Simulation summary

When the (010) facet of HfTi5N5 [C2/m] is calculated with the study of adsorption in HSE06+D4 (starting from r²SCAN's structures), the ΔE_H* (HSE06+D4) is -0.79 eV, the ΔE_Cl* (HSE06+D4) is -2.61 eV and the ΔE_H* − ΔE_Cl* at the HSE06-D4 level is 1.83 eV. When AgIn15Se16S8 [P1] is calculated with DFT-HSE06, the calculated bandgap is 0.7 eV. When Cu3Ta14S24 [P1] is calculated with r²SCAN+rVV10, the shear modulus μ is 63 GPa and the modulus of elasticity in tension is 159 GPa. We ran DFT-HSE06 on pyrochlore bismuth stannate [Fd-3m] and found that its calculated min. direct gap is 4.22 eV, its calculated density is 8.56 g cm⁻³ and its decomposition energy (negative if stable) is 30 meV per atom. We ran DFT-r2SCAN on austenite (iron) and found that its ΔEf is 0.1 eV per atom. When Na2AuSb [Cmcm] is calculated with r²SCAN+rVV10, the calculated density is 6.07 g cm⁻³, the decomposition energy (negative if stable) is -46 meV per atom and the energy of cohesion is 2.72 eV per atom. When Sc4O [Cmce] is calculated with DFT-r2SCAN, the shear modulus μ is 41 GPa and the modulus of elasticity in tension is 106 GPa. We ran DFT-HSE06 on LiBa4CuO4(CO3)2 [I-42m] and found that its ΔEf is -2.2 eV per atom. We ran DFT-PBEsol on the (110) facet of full-Heusler Ni2ZrGa (NSP calculation) and found that its electron work function is 3.9 eV. We ran r²SCAN+rVV10 on Ag5Hg4P8Cl5 [C2/m] and found that its cell volume per atom is 22 Å3/atom. When V2RuPt [Cmmm] is calculated with DFT-r2SCAN, the elongation of the crystal's equilibrium form is 1, the flatness of the crystal's equilibrium form is 1.02, the area-averaged γ of the equilibrium crystal shape (ECS) is 2.608 J/m2, the formation energy of a 5-nanometer particle is -0.178 eV per atom and the sphericity of the equilibrium crystal shape is 0.95. We ran r²SCAN+rVV10 on AgBiS [Pnma] and found that its ΔEf is -0.1 eV per atom. When the (10-1) facet of Sr2ReN3 [C2/c] is calculated with DFT-r2SCAN, the surface energy is 0.7 J/m2. When Ge2SiSe6 [I-42d] is calculated with DD-r²SCANH with spin-orbit coupling, the DD-r²SCANH direct–fundamental gap difference Eg,dir − Eg is 0.09 eV. When Ni4TiGeO8 [F-43m] (start: r²SCAN) is calculated with spin-polarised G0W0 from r²SCAN (with r²SCAN+U's spin-orbit coupling added), the G0W0 quasiparticle band gap including spin-orbit coupling (r2SCAN starting point) is 3.76 eV, the splitting between majority- and minority-spin CBMs in r²SCAN-based G0W0 with spin-orbit interaction is 0.00 eV and the r2SCAN+G0W0+SOC separation between the conduction band edge and the lowest unoccupied d state is 0.19 eV. We ran DFT-r2SCAN on the (20-1) facet of ThNb2O7 [C2/m] and found that its surface energy is 0.8 J/m2. When inverse spinel zinc orthostannate [P4_122] is calculated with DFT-HSE06, the net spin moment is 0.0 μ_B/atom. We ran DFT-r2SCAN on Cu7TlP16 [P1] (gap: HSE06, wavelength: 589, thickness: 500) and found that its calculated Kane parameter Ep for the transition across the lowest direct bandgap is 0.02 eV. We ran HSEsol on brownmillerite Sr2In2O5 [Ima2] and found that its ΔEf is -2.2 eV per atom. We ran DFT-HSE06 on Ge4Te3S [Pmn2_1] and found that its calculated bandgap is 0.8 eV. We ran DFT-r2SCAN on InGaTe3 [Cc] and found that its calculated bandgap is 1.0 eV. We ran DFT-r2SCAN on Ac3Mg2Au3In [Amm2] and found that its shear modulus μ is 22 GPa and its modulus of elasticity in tension is 59 GPa. When Ac4Ir2I [R-3m] is calculated with r²SCAN+D4, the shear modulus μ is 17 GPa and the modulus of elasticity in tension is 43 GPa. We ran DFT-HSE06 on Sr2YNbO6 [P21/c] and found that its calculated min. direct gap is 4.97 eV, its calculated band-gap energy (incl. SOC) is 4.94 eV, its calculated density is 5.38 g cm⁻³ and its decomposition energy (negative if stable) is -17 meV per atom. In experiments on Sr2YNbO6 (P21/c), the band gap is 3.9 eV (powder, diffuse reflectance). We ran r²SCAN+rVV10 on the (210) facet of La2ScSi2 [P4/mbm] and found that its surface energy is 1.4 J/m2. When Ag in an interstitial position in HgCdTe2 [R3m] is calculated with r²SCAN+rVV10, the binding energy Eb of one inserted Ag atom is -1.17 eV and the relaxation volume of one Ag interstitial is 19.8 Å3. We ran DFT-r2SCAN on MgZnTi2O6 [R3] and found that its cell volume per atom is 10 Å3/atom. When InAlO2 [Pbca] is calculated with DFT-HSE06, the cell volume per atom is 16 Å3/atom. We ran DFT-HSE06 on scheelite calcium tungstate and found that its ΔEf is -2.7 eV per atom. In the lab, it shows a formation enthalpy of -392.5 kcal/mol (298 K). When MoSi15C16 [I-43m] is calculated with DFT-r2SCAN, the net spin moment is 0.0 μ_B/atom. We ran r²SCAN+rVV10 on Ag16Sn7MoTe16Se8 [Pm] and found that its bulk modulus B is 46 GPa. When Mn2Fe3Ga3 [Pmmm] is calculated with DFT-r2SCAN, the cell volume per atom is 13 Å3/atom.